Ge3SSeTe in P3m1 was studied in DFT-PBE (remark: doubtful: the gap is so narrow that the bands may be inverted), where its effective mass of electrons equals 0.12 m_e. Within RPBE, Tc2N in P63/mmc is found to have a DOS near E$_{F}$ (about ±0.2 eV) of 0.536 states/eV per atom. A two-dimensional crystal of TiVP$_{2}$S$_{6}$ (isotropic in-plane strain of +0.8%) was studied in PET-OMat-S (machine-learned potential), where its strain energy per atom equals 1.016 meV per atom and its mean in-plane 2D stress (positive = tensile) equals 0.661 N/m. Ba$_{2}$BiTaO$_{6}$ in P4/mmm was studied in revPBE (remark: doubtful: it includes the strain energy of another functional's geometry), where its ΔH$_{f}$ equals -2.3 eV per atom. Hf$_{4}$WSi$_{5}$ in R-3m was studied in rev-vdW-DF2 (remark: doubtful: it includes the strain energy of another functional's geometry), where its ΔH$_{f}$ equals -0.4 eV per atom. Within DFT-HSE06, HfTiV$_{2}$O$_{8}$ in Imm2 ((001) plane strained biaxially by +1.6%) is found to have a largest local magnetic moment (spin contribution) of 0.789 Bohr magnetons. Within r²SCAN+rVV10, Ge$_{2}$BiGaTe$_{5}$ in P3m1 (+2% axial strain in the [1-100] direction) is found to have an applied uniaxial stress (σ > 0 for tension) of 0.301 GPa. Within DFT-PBEsol, Sr2CaHf3O9 in P4/mmm (at 4.5 GPa) is found to have a V/N of 13 Å³/atom. LaYRh$_{6}$Al$_{4}$ in P6/mmm was studied in DFT-r2SCAN (remark: doubtful: it includes the strain energy of another functional's geometry), where its ΔH$_{f}$ equals -1.0 eV per atom. InPS$_{4}$ in I-4 was studied in PBEsol+D3(BJ) (remark: doubtful), where its effective mass of electrons equals 0.43 m_e. As measured, BaTiO3 (R3m) has a static permittivity of 500 (trigonal perovskite, 173 to 203 K, approximate, below 100 MHz). rhombohedral BaTiO3 in R3m was studied in DFT-PBE, where its static dielectric constant equals 31. In$_{6}$P$_{2}$As$_{3}$Sb in P3m1 was studied in DFT-PBEsol, where its V/N equals 23 Å³/atom. Within DFT-PBEsol, ordered Ge$_{1.5}$Si$_{1.5}$N$_{4}$ in R3 ((0001)-plane biaxial strain: -4.5%, cell clamped out of plane) is found to have a nearest-neighbor distance averaged over all atoms of 1.722 Å, a distance from nitrogen to the closest atom in its first coordination shell of 1.697 Å and a maximum distance from N to its first-shell neighbors of 1.811 Å. Ru3Ni in P-6m2 (+1% biaxial strain in the (0001) plane) was studied in PET-OMat-S (machine-learned potential), where its V/N equals 13 Å³/atom. Within DFT (LDA), Co$_{2}$Cu$_{2}$InGa in P-6m2 is found to have a magnetic moment of 0.3 Bohr magnetons per atom. SnSi$_{5}$C$_{4}$Ge$_{2}$ in P3m1 ((10-10)-plane biaxial strain: +3%, cell clamped out of plane) was studied in DFT-PBE, where its DOS near E$_{F}$ (about ±0.4 eV) equals 0.186 states/eV per atom and its average of the two in-plane principal stresses (tension taken as positive) equals 8.107 GPa. Within DFT-PBE, ordered Ga$_{0.5}$Al$_{0.5}$As in P3m1 ((0001) plane strained biaxially by +0.75%) is found to have an effective mass of electrons of 0.07 m_e. Mg$_{5}$ZnO$_{6}$ in P31m (under +2.25% shear between [11-20] and [0001]) was studied in MACE-MPA-0+D3(BJ) (machine-learned potential), where its strain energy per atom equals 0.933 meV per atom and its tangential stress equals 1.122 GPa. WAg in Pm-3m (at p = 8 GPa) was studied in DFT-PBE, where its calculated energy band gap equals 0.0 eV. ordered Si$_{0.5}$Ge$_{0.5}$ in P6$_{3}$/mmc was studied in MACE-MPA-0 (machine-learned potential), where its V/N equals 18 Å³/atom. Within PBE+D3(BJ), B1 MgTe (initial structure: P3121) (remark: doubtful) is found to have an incompressibility of 55 GPa. Within PET-MAD-S 1.6 (machine-learned potential), ordered Cd$_{0.2}$Zn$_{0.8}$S in I-4m2 ((110) plane strained biaxially by +3%) is found to have a strain energy per atom of 9.203 meV per atom and an average of the two in-plane principal stresses (tension taken as positive) of 2.245 GPa. La$_{2}$Sc$_{2}$Si$_{3}$ in P-6m2 was studied in DFT-PBE, where its ΔH$_{f}$ equals -0.4 eV per atom. A two-dimensional crystal of ordered W$_{0.5}$Mo$_{0.5}$Te$_{2}$ (isotropic in-plane strain of +2%) was studied in DFT-PBE, where its effective mass of electrons equals 0.38 m_e. Within HSE06@PBE, MgZnGeO4 in I212121 is found to have a calculated direct band gap of 4.250 eV. SiO$_{2}$ in C2 ((001) plane strained biaxially by +1%) was studied in Tersoff (force field), where its strain energy per atom equals 1.274 meV per atom and its average of the two in-plane principal stresses (tension taken as positive) equals 1.097 GPa. Within DFT-PBE, Ba$_{3}$HfTi$_{2}$O$_{9}$ in P4mm (-3% strain along the [001] axis, no transverse cell relaxation) is found to have a nearest-neighbor distance averaged over all atoms of 2.161 Å, a distance from hafnium to the closest atom in its first coordination shell of 2.044 Å and a maximum distance from Hf to its first-shell neighbors of 2.102 Å. ScCu$_{2}$InO$_{4}$ in C2/m was studied in DFT-PBEsol, where its Debye temperature (elastic) equals 376.5 K. Zr$_{3}$Mg in Pm-3m was studied in DFT-PBE, where its ΔH$_{f}$ equals 0.0 eV per atom. In experiments on W (Im-3m), the volume is 15.85 Å³/atom (diffraction). bcc W was studied in SevenNet-0 (machine-learned potential), where its V/N equals 16 Å³/atom. ordered In$_{0.5}$Ga$_{0.5}$Te in P3m1 was studied in PET-OMat-S+D3(BJ) (machine-learned potential), where its V/N equals 32 Å³/atom. In the lab, unstrained SrCl2 (Fm-3m) shows a band gap of 7.5 eV. SrCl$_{2}$ in P4$_{2}$/mnm (at the lattice parameters of CaCl$_{2}$) was studied in GLLB-SC, where its calculated direct band gap equals 10.05 eV.